Simulation summary

DFT-PBEsol predicts that ordered In₀.₅Al₀.₅P [P3m1, no. 156] has a Debye temperature from elastic wave velocities of 369.7 K.
DFT-PBE predicts that ordered Sn₀.₂₅Si₀.₇₅O₂ [C2, no. 5] (+3% equibiaxial strain in (001)) has a theoretical energy band gap of 3.64 eV.
DFT-r2SCAN predicts that HfTiO4 [P-4m2] (remark: doubtful) has a CBM effective mass of 1.11 m0.
PW91 gives a nanosheet of TaWS₂Se₂ (remark: doubtful) a workfunction of 5.57 eV.
WC predicts that TaCoAl₂ [P4/mmm, no. 123] has a DOS within ~0.2 eV of E_F of 0.690 states/eV per atom and a Fermi velocity averaged over the Fermi surface of 3.652 10⁵ m/s.
r²SCAN+rVV10 predicts that ordered Mg₀.₅Cd₀.₅PbO₂ [P4mm, no. 99] has a lattice parameter a of 3.998 angstrom, a c-axis length of 7.980 angstrom, a ρ_calc of 8.008 g/cm³ and a ⟨d_NN⟩ of 2.178 angstrom.
DFT-PBEsol predicts that CuAsSe₂ [R3m, no. 160] has a theoretical energy band gap of 0.21 eV.
DFT-PBEsol predicts that Zr₃CN₂ [C2/m, no. 12] (C2/m ordered phase, 50% dissimilar pairs) has a DOS within ~0.4 eV of E_F of 0.286 states/eV per atom and a total energy with respect to the C2/m configuration with 44% unlike-atom pairs of 0.018 meV atom⁻¹.
DFT (LDA) gives CuScO2 [P4/mmm] an atomic volume of 9.9 A^3/atom. Measurements on CuScO2 (P63/mmc) find a volume of 12.78 Å³/atom (200 K, diffraction).
DFT-PBEsol predicts that InGa2Al2P5 [R3m] (+3% biaxial strain in the (11-20) plane, other dimensions held) has a ⟨d_NN⟩ of 2.427 angstrom, a shortest P–neighbor distance in the first coordination shell of 2.409 angstrom and a largest P–ligand distance in the first coordination shell of 2.604 angstrom.
SevenNet-l3i5+D3(BJ) (machine-learned potential) predicts that Pb₂ZnI₆ [P3m1, no. 156] has an atomic volume of 37.5 A^3/atom.
MACE-MPA-0 (machine-learned potential) gives Sn3N4 [P31c] an isotropic shear modulus μ (Hill approximation) of 40.38 GPa, an isotropic Young's modulus in the Voigt–Reuss–Hill (VRH) scheme of 108.2 GPa, a second-order elastic constant C11 of 166.2 GPa, a second-order elastic constant C12 of 85.60 GPa, a second-order elastic constant C13 of 81.87 GPa and a second-order elastic constant C33 of 181.1 GPa. When Sn3N4 (γ, spinel, Fd-3m) is measured, the shear modulus is 64 GPa (nanoindentation).